Computed values

Compound & Symmetry & expt. & Method & Result \\
\hline
potassium iodide (KI) & P6$_3$/mmc & KI (Fm-3m): formation enthalpy -327.9 kJ/mol, or -1.699 eV/atom (298 K) & r2SCAN+rVV10 & ΔE$_f$ -1.6 eV/atom \\
Ge1 Mn1 Pt1 & Pnma & Ge1 Mn1 Pt1 (P-62c): saturation moment per atom 1.1 μB (powder, 1.8 K, SQUID magnetometry) & DFT-r2SCAN & magnetic moment per atom 0.0 μB per atom \\